crystal	space group	case	theory	remark	result	expt.
Cs2ZnCl4	I4/mmm	-	DFT-PBEsol	-	atomic volume 29.9 Å³/atom	-
MgSiO3	R3c	P = 6 GPa	revTPSS	-	atomic volume 8.3 Å³/atom	MgSiO3 (Pbca) at ambient pressure: volume 10.39 Å³/atom (diffraction)
Cs2RuBrCl5	I4mm	-	DFT-PBEsol	-	atomic volume 29.5 Å³/atom	-
CdSiP2	I-42d	+1.5% uniaxial strain along [100]	DFT-r2SCAN	-	strain-induced change in total energy 1.237 meV per atom; uniaxial tensile stress (negative in compression) 1.260 GPa	-
AuCuZn4	C2/m	-	DFT-PBEsol	-	lowest q = 0 optical phonon frequency ν_opt (minus sign if imaginary) 70.84 cm-1; electron-phonon coupling parameter 0.358; mean free path of electrons at 300 K 16.37 nm	-
ordered Ba0.5Ca0.5As	P-6m2	-	DFT-HSE06	-	calculated E_g (direct) 1.095 eV	-
BeMg3SeTe3	Cm	-	DFT-PBEsol	-	formation energy from the elements -0.75 eV/atom	-
Gd3GaO	Pm-3m	-2.4% uniaxial strain along [001]	DFT-PBEsol	not the ground state	density ρ 9.050 g/cm3; mean NN distance 2.520 angstrom; shortest Gd nearest-neighbour distance 2.293 angstrom; d_max from Gd to its first coordination shell 2.361 angstrom; average transverse strain 0.511 %	-
BaScTe2F	P4/mmm	-	DFT-r2SCAN	without LO-TO splitting	ω_max(Γ) 297 cm-1	-
HfNbMo3	R3m	-	DFT-r2SCAN	-	electron-phonon resistivity at 300 K 11.5 μΩ-cm	-
CuAlCOCl4	P-1	under uniaxial strain of -1% in the [100] direction	ωB97X	doubtful: the cell may not be fully relaxed	calculated E_g (direct) 10.83 eV	-
SnSi7	R3	-	DFT-r2SCAN	-	G_H 63.16 GPa; Young's modulus (Voigt–Reuss–Hill average) 150.4 GPa; elastic tensor component C11 166.0 GPa; elastic tensor component C12 36.14 GPa; elastic tensor component C13 45.32 GPa; elastic tensor component C33 144.7 GPa	-
Sr2CaSe3	P-3m1	-	PET-OMAD-S (machine-learned potential)	-	G_H 28.46 GPa; Young's modulus (Voigt–Reuss–Hill average) 70.66 GPa; elastic tensor component C11 81.45 GPa; elastic tensor component C12 24.30 GPa; elastic tensor component C13 31.38 GPa; elastic tensor component C33 73.01 GPa	-
TaTi2Mo9	Immm	-	EAM (force field)	-	bulk modulus 224 GPa	-
In2AlGaB2As6	P1	-	DFT-r2SCAN	without LO-TO splitting	ω_max(Γ) 610 cm-1	-
Cs2SnCl4I2	I4/mmm	-	PET-OMat-S+D3(BJ) (machine-learned potential)	-	formation energy from the elements -1.64 eV/atom	-
Hf2NiAl	Pmm2	-	DFT-HSE06	-	formation energy from the elements -0.28 eV/atom	-
half-Heusler CdCuSb	-	-	BEEF-vdW	-	electronic DOS in a window of about ±0.2 eV centered on the Fermi energy 0.342 states/eV per atom; average v_F 8.277 10⁵ m/s	-
InGa4P4Sb	R3m	+2.25% [11-20]/[1-100] shear strain	DFT-r2SCAN	-	mean NN distance 2.391 angstrom; shortest Ga nearest-neighbour distance 2.347 angstrom; d_max from Ga to its first coordination shell 2.551 angstrom	-
CaPb4Se2S3	C2/m	-	PET-OMat-S (machine-learned potential)	-	bulk modulus 49 GPa	-
Eu4CdSTe4	R3m	-	LDA+U	-	net magnetization 2.80 μB per atom	-
Ti2Ni	I4/mmm	constrained to the Ti2Pd lattice	DFT-PBEsol	-	electronic DOS in a window of about ±0.2 eV centered on the Fermi energy 0.851 states/eV per atom; average v_F 3.122 10⁵ m/s	-
MgAg2SnSe4	I-42m	-	SevenNet-l3i5+D3(BJ) (machine-learned potential)	-	elastic tensor component C44 14.17 GPa; Voigt-Reuss-Hill Poisson ratio ν_VRH 0.404; longitudinal sound velocity v_l (polycrystalline) 3.512 km/s; transverse elastic wave velocity in the polycrystal 1.411 km/s; Θ_D (elastic) 158.2 K	-
Nb2Co	I4/mcm	+1.5% biaxial strain parallel to (110)	r2SCAN+rVV10	-	atomic volume 15.4 Å³/atom	-